DFT results

tetragonal HfP2Sc (I41/amd, tetragonal) by GGA-PBEsol (remark: without LO-TO splitting) → highest zone-center phonon 364 cm⁻¹
orthorhombic Al5Cu2Ir2Ni (Amm2, orthorhombic) by r²SCAN → density of states within about 0.4 eV of the Fermi level 0.273 states/eV per atom
tetragonal CuMg3Sc4 (P4/mmm, tetragonal), (110) facet, 6.9 Å slab by HSE (remark: doubtful: it includes the strain energy of another functional's geometry) → surface energy 1.20 J/m²
AgAu8Zn6, slab cut parallel to the (0001) plane, roughly 11 angstroms thick, using the ordered phase's crystallographic axes, outermost gold atoms replaced by palladium by HSE (remark: doubtful) → density of states within about 0.2 eV of the Fermi level 0.306 states/eV per atom
PtSbSe (P3m1), (11-20) surface, 15.5 Å film by r²SCAN → work function 5.04 eV
tetragonal AsIn5Sb4 (I-4, tetragonal), point defect Sn_Sb, 1 of 12 replaced by r²SCAN → lattice constant a 10.21 Å, lattice constant c 6.458 Å, mean distance from the doped site to its 4 nearest neighbours 2.787 Å, change in volume per atom -0.582 %
triclinic As10P2Ru4Y (P1, triclinic) by GGA-PBEsol → density of states within about 0.4 eV of the Fermi level 0.348 states/eV per atom, energy of mixing from YRu4P12 and YRu4As12 in the Im-3 structure 9.209 meV/atom
AlB2-type B2Zr, point defect Gd_Zr, 1 of 8 replaced by r²SCAN → substitution energy 1.85 eV
rhombohedral C19GeMo4Si12W4 (R3m, rhombohedral) by rev-vdW-DF2 → density of states within about 0.4 eV of the Fermi level 0.380 states/eV per atom
tetragonal Al3Ca2MgPt4 (P-4m2, tetragonal) by HISS → density of states within about 0.4 eV of the Fermi level 0.310 states/eV per atom
triclinic Rb2S4SeTe (P1, triclinic) by r²SCAN → bulk modulus 17 GPa
A-La2O3 by GGA-PBEsol → bulk modulus 124 GPa; vs expt.: bulk modulus 113 GPa (powder, high-pressure equation of state)